| compound | symmetry | case | expt. | functional | remark | result |
|---|---|---|---|---|---|---|
| CaCl2 | - | (101) film, about 14 Å thick, with I for the outermost Cl | - | optB88-vdW | - | theoretical band gap 3.73 eV |
| La₄RuAu₃ | Pmm2, #25 | - | - | HSE | - | theoretical band gap 0.00 eV |
| Mg₃Gd₂Ni₂ | Cmmm, #65 | (110) facet, 7.6 Å thick film | - | HISS | - | net magnetic moment 2.15 μB/atom |
| K₂Y₄Cu₄Se₉ | C2/m, #12 | neutral Cu vacancy (V_Cu) (5-fold site), cell size N_atoms = 38 | - | r²SCAN | - | theoretical widest gap near the Fermi level 0.953 eV; theoretical gap between filled and empty levels 0.000 eV |
| Nb₂Pd₉Zn | P4/mmm, #123 | neutral Pd antisite on the Nb site (Pd_Nb), cell size N_atoms = 24 | - | r²SCAN | doubtful: the average over energy may be far from the value at the Fermi level itself, and can even change the other way | density of states within about 0.4 eV of the Fermi level 0.606 states/eV per atom |
| Cd2Ge2PAs3 | C2 | Si substituting for As (site 1 of 2), 1 in 12 | - | GGA-PBEsol | doubtful: the moment doesn't fit the electron count, so bands are partly filled on this k-mesh | net spin moment of the cell 0.720 μB; largest spin moment on one atom 0.088 μB |
| ScTlGeCl₆ | P312, #149 | (11-20) facet, 10.0 Å thick film | - | HSE | - | surface energy 0.13 J/m2 |
| MgNi₂AsO₆ | R3, #146 | neutral interstitial Mg (Mgᵢ), cell size N_atoms = 40 | - | r²SCAN | - | largest shift of a host atom 0.296 Å |
| Ta3Nb2TiC6 | P-1 | neutral C vacancy (next to 3 Nb and 3 Ta), 24-atom cell, from the pure elements | - | r2SCAN+SOC | doubtful: it includes the strain energy of another functional's geometry | formation energy 0.56 eV |
| Ba₄CaTe₅ | - | (11-20)-oriented film, around 10 Å thick, {110} surface in the parent cubic setting | - | HISS | - | theoretical smallest direct gap 2.620 eV |
| Cs₂Rb₂ZnBi₂ | R-3m, #166 | - | - | r2SCAN+SOC | - | mean electron effective mass 0.24 m_e |
| Y2SbTe | P4/mmm | (110) surface, 9.2 Å film | - | HISS+SOC | - | theoretical band gap 0.00 eV |
| Sc₅GeS₅ | C2/m, #12 | (010) facet, 7.8 Å thick film | - | r²SCAN | - | density of states within about 0.2 eV of the Fermi level 0.316 states/eV per atom |
| Ba2ZrTiO6 | Fm-3m | - | - | SevenNet-0+D3(BJ) (machine-learned potential) | - | volume 13.9 Å³/atom |
| Mg₂Pd₃Sn₃ | P6₃/mcm, #193 | - | - | SevenNet-0 (machine-learned potential) | without LO-TO splitting | highest zone-center phonon frequency 329 cm-1 |
| ZnIn₂S₄ | R3m, #160 | - | volume = 22.90 Å³/atom (diffraction) | r2SCAN+D3(BJ) | - | volume 22.7 Å³/atom |
| Cd₂SnSe₂S₂ | P1, #1 | - | - | r²SCAN | - | hole mass (harmonic mean over directions) 0.386 m_e; energy of mixing from Cd2SnSe4 and Cd2SnS4 in the I-4 structure 1.389 meV/atom |
| BeCdSSe | P3m1 | (11-20) surface, 9.5 Å film | - | HISS | doubtful: it includes the strain energy of another functional's geometry | surface energy -0.01 J/m2 |
| HfTa5Mo4 | P4/mmm | - | - | HISS | - | theoretical band gap 0.00 eV |
| Ca₃Au₂Ga₇ | C2/m, #12 | neutral Ga antisite on the Au site (Ga_Au), cell size N_atoms = 36 | - | HSE | - | density of states within about 0.4 eV of the Fermi level 0.279 states/eV per atom |
| HfNb₃CN₂ | C2, #5 | vanadium atom occupying a Nb lattice site (site 3 of 3), 1-in-15 replacement | - | optB88-vdW | - | density of states within about 0.4 eV of the Fermi level 0.426 states/eV per atom |
| Ba3Pd7In2 | C2/m | (100) surface, 9.4 Å film | - | r2SCAN+SOC | doubtful: it includes the strain energy of another functional's geometry | surface energy 0.86 J/m2 |
| Ga₇PAs₆ | Cm, #8 | - | - | HSE | - | theoretical widest gap near the Fermi level 1.560 eV; theoretical gap between filled and empty levels 1.560 eV |
| Si₃Ge₂C | Cmc2₁, #36 | - | - | HSEsol | - | theoretical band gap 1.41 eV |